Calculated properties

Sc$_{4}$PdTe in Pnma by r2SCAN → average volume per atom 21.9 Å^3/atom
HfAu2Zn in Fm-3m by r2SCAN → average volume per atom 17.4 Å^3/atom
perovskite CeScO$_{3}$ by r2SCAN → average volume per atom 13.1 Å^3/atom
Li$_{2}$O in Fm$\bar{3}$m by r²SCAN+rVV10 → average volume per atom 8.0 Å^3/atom [measured: volume 8.18 Å³/atom (diffraction)]
Ta$_{4}$Ni$_{2}$C in Fd$\bar{3}$m by r2SCAN → average volume per atom 14.0 Å^3/atom
ScIn$_{3}$Al$_{8}$Sb$_{12}$ in P1 by HSEsol → average volume per atom 30.4 Å^3/atom
AgGa$_{2}$AsSe$_{2}$ in I$\bar{4}$m2 by r2SCAN → average volume per atom 24.2 Å^3/atom
Sr$_{8}$Hf$_{7}$WN$_{16}$ in C2/m by r²SCANh → average volume per atom 14.0 Å^3/atom
NaCrW2O8 in P2/c by r²SCAN+U → average volume per atom 11.6 Å^3/atom
Si$_{2}$Se in Cmcm by r²SCAN+D4 → average volume per atom 22.9 Å^3/atom
HfTa2Si6 in C222 by r2SCAN → average volume per atom 14.9 Å^3/atom
NdAgGa3 in I4mm by r²SCAN+rVV10 → average volume per atom 19.7 Å^3/atom
L12 LaPb$_{3}$ in Pm$\bar{3}$m by r2SCAN → average volume per atom 30.3 Å^3/atom [measured: volume 29.52 Å³/atom (diffraction)]
UIr in Cmcm by r2SCAN → average volume per atom 21.2 Å^3/atom [measured: UIr (P21): volume 20.57 Å³/atom (diffraction)]
CrB-type LaGa in Cmcm by r2SCAN → average volume per atom 28.0 Å^3/atom
Ca$_{3}$Ru$_{2}$O$_{7}$ in I4/mmm by r2SCAN → average volume per atom 12.2 Å^3/atom